TiAuAl₂ (P4/mmm, No. 123) was studied in PET-MAD-S 1.6 (machine-learned potential), where its mean atomic volume equals 15.6 Å^3/atom.
Within PET-OMat-S (machine-learned potential), Fe₃Ga₂ (R3̄m, No. 166) is found to have a mean atomic volume of 12.7 Å^3/atom.
Within DFT-PBEsol, Zr₂V₃Ir (P6₃/mmc, No. 194) is found to have a mean atomic volume of 16.1 Å^3/atom.
Hf₂Au₂In (P4₂/mnm, No. 136) was studied in DFT-PBEsol, where its mean atomic volume equals 19.5 Å^3/atom.
Within MACE-MPA-0 (machine-learned potential), ordered NbMnRuAl₀.₂₅Ga₀.₇₅ (P4̄3m, No. 215) is found to have a mean atomic volume of 14.5 Å^3/atom.
Ba₂SnTeS₆ (Pmn2₁, No. 31) was studied in DFT-PBEsol, where its mean atomic volume equals 25.5 Å^3/atom.
Within DFT-r2SCAN, MnPdCoNi₅ (Amm2, No. 38) is found to have a mean atomic volume of 11.6 Å^3/atom.
AlYO₃ (C2/m, No. 12) was studied in DFT-r2SCAN, where its mean atomic volume equals 12.4 Å^3/atom. As measured, AlYO3 (P63/mmc) has a volume of 12.34 Å³/atom (diffraction).
Within r2SCAN+D3(BJ), Bi₂Te₃SeCl₈ (P1, No. 1) is found to have a mean atomic volume of 31.7 Å^3/atom.
Within DFT-r2SCAN, BaCu₂Al (R3̄m, No. 166) is found to have a mean atomic volume of 23.0 Å^3/atom.
MgAs4 (P21/c) was studied in WC, where its mean atomic volume equals 23.1 Å^3/atom. When MgAs4 (P41212) is measured, the volume is 22.91 Å³/atom (diffraction).
Within r2SCAN+rVV10, MgSnGe2O6 (C2/c) is found to have a mean atomic volume of 14.0 Å^3/atom.
Within DFT-HSE06, Mg₃YScCo₂ (C2/m, No. 12) is found to have a mean atomic volume of 20.2 Å^3/atom.
Within PET-OMAD-S (machine-learned potential), ZrSeS (Imma, No. 74) is found to have a mean atomic volume of 23.7 Å^3/atom.
CaZr₂Ir₂ (Fmmm, No. 69) was studied in DFT-r2SCAN (remark: doubtful), where its mean atomic volume equals 22.5 Å^3/atom.
Zr₂RuRh (Amm2, No. 38) was studied in BLYP, where its mean atomic volume equals 18.9 Å^3/atom.
Within DFT-PBEsol, InRhCu₁₀ (Cm, No. 8) is found to have a mean atomic volume of 12.3 Å^3/atom.
Within r2SCAN+SOC, TaW₃Mo (Fmm2, No. 42) is found to have a mean atomic volume of 16.2 Å^3/atom.
BaCaCoN₂ (C2/m, No. 12) was studied in DFT-PBEsol, where its mean atomic volume equals 18.4 Å^3/atom.
Within r2SCAN+D3(BJ), SiAsS (P1̄, No. 2) is found to have a mean atomic volume of 23.1 Å^3/atom.
ordered Li₂Te₀.₂₅S₀.₇₅ (Pm3̄m, No. 221) was studied in DFT-PBEsol, where its mean atomic volume equals 16.8 Å^3/atom.
NaH₃Si₂O₆ (Fdd2, No. 43) was studied in MACE-MPA-0 (machine-learned potential), where its mean atomic volume equals 11.3 Å^3/atom. As measured, it has a volume of 10.89 Å³/atom (diffraction).
MgZr4Cu (P4/mmm) was studied in MACE-MPA-0 (machine-learned potential), where its mean atomic volume equals 21.3 Å^3/atom.
CaMn2O8 (P-3m1) was studied in rVV10, where its mean atomic volume equals 14.5 Å^3/atom.
Within r2SCAN+D3(BJ)-ATM, BaAgGa₃ (I4mm, No. 107) is found to have a mean atomic volume of 22.7 Å^3/atom.
Mg2CdY3Au2Ag (Amm2) was studied in DFT-HSE06, where its mean atomic volume equals 23.0 Å^3/atom.
BaCrO4 (Pnma) was studied in DFT-r2SCAN, where its mean atomic volume equals 15.4 Å^3/atom. When BaCrO4 (Pnma) is measured, the volume is 15.38 Å³/atom (diffraction).
Within DFT-r2SCAN, FePt₅Ni₆ (Immm, No. 71) is found to have a mean atomic volume of 12.9 Å^3/atom.
MnFe₃Pt (Fmm2, No. 42) was studied in SevenNet-l3i5 (machine-learned potential), where its mean atomic volume equals 12.4 Å^3/atom.
Within DFT-r2SCAN, ordered Cd₀.₆Hg₀.₄Se₀.₂S₀.₈ (Imm2, No. 44) is found to have a mean atomic volume of 26.4 Å^3/atom.
Within DFT-PBEsol, Ta₈CuAuAl₂ (P422, No. 89) is found to have a mean atomic volume of 16.8 Å^3/atom.
Within DFT-r2SCAN, ordered Al₀.₄Ga₀.₆P₀.₄As₀.₆ (Cm, No. 8) is found to have a mean atomic volume of 21.8 Å^3/atom.